Simulation summary

With DFT (PBEsol), we obtain for InTlAlAs₃ in Cm a calculated band gap Eg of 0.0 eV.
Calculations on TlGaSeTe in R3m with PBE+D3(BJ) yield a formation energy of -0.2 eV/atom.
With DFT (PBEsol), we obtain for PtNiSi₂ in Pmc2₁ (+4.5% shear strain between [100] and [010]) a DOS within ~0.2 eV of EF of 0.246 states/eV per atom, a ΔE vs. the undeformed cell of 9.104 meV per atom and a σ_shear of 4.833 GPa.
Calculations on ZrSn2GeSi2N8 in Pm (-4.5% uniaxial strain along [001]) with DFT (PBE) yield a d_max from Ge to its first coordination shell of 1.903 angstrom and a mean lateral strain ε_lat of 1.246 %.
Calculations on Mg₅ZnO₆ in C2/m (+4.5% shear strain between [001] and [010]) with DFT (PBEsol) (remark: doubtful) yield a harmonic average of the effective mass of holes over crystal directions of 1.731 m_0.
Calculations on tungsten mononitride (WN) in P6₃mc (+3% shear strain between [0001] and [1-100]) with DFT (r2SCAN) yield an average nearest-neighbour interatomic distance of 1.998 angstrom, a smallest first-neighbour distance of nitrogen of 1.998 angstrom and a d_max from N to its first coordination shell of 2.092 angstrom.
Calculations on cubic perovskite CaMoO₃ (at 3 GPa) with PET-OMAD-S (machine-learned potential) yield an atomic volume of 12 Å3/atom. Experimentally, CaMoO3 (Pnma) at ambient pressure has a volume of 11.84 Å³/atom (diffraction).
Calculations on rhombohedral BTO with GW (G0W0@LDA) yield a calculated smallest direct gap of 4.170 eV. In the lab, BaTiO3 (tetragonal, P4mm) shows a smallest direct gap of 3.05 eV (single crystal, 298 K, from k^2 extrapolation, optical absorption edge).
Calculations on Ba2NbSnO6 in P4/mmm with SevenNet-0 (machine-learned potential) yield a single-crystal elastic constant C44 of 64.78 GPa.
Calculations on CuZn2InSe4 in I-42m (at 0.5 GPa) with DFT (PBE) yield an atomic volume of 24 Å3/atom.
Calculations on ordered In₀.₂₅Ga₀.₇₅As in P3m1 with hybrid DFT (HSE06) yield a calculated smallest direct gap of 0.497 eV. In experiments on In0.25Ga0.75As (alloy, F-43m), the band gap is 1.18 eV (film, strained on GaAs, optical measurement).
Calculations on ordered W₀.₅Mo₀.₅N in P3̄m1 with SevenNet-l3i5 (machine-learned potential) yield an atomic volume of 10 Å3/atom.
Calculations on HgAsNI₂ in Amm2 with rev-vdW-DF2 yield an electron band mass of 0.79 m_0.
With HSE06@PBE, we obtain for Ga₆P₅As in P3m1 a calculated band gap Eg of 2.0 eV.
With PET-OMAD-S (machine-learned potential), we obtain for ordered Ge₀.₉₃₇₅Si₀.₀₆₂₅ in P3m1 (+2.4% biaxial strain in the (0001) plane, other dimensions held) a ΔE vs. the undeformed cell of 11.99 meV per atom and a half-trace of the in-plane stress tensor (compression negative) of 3.366 GPa.
With WC, we obtain for In₃PSb₂ in I4̄m2 (+1.5% biaxial strain in the (001) plane) a ΔE vs. the undeformed cell of 2.662 meV per atom and a half-trace of the in-plane stress tensor (compression negative) of 0.910 GPa.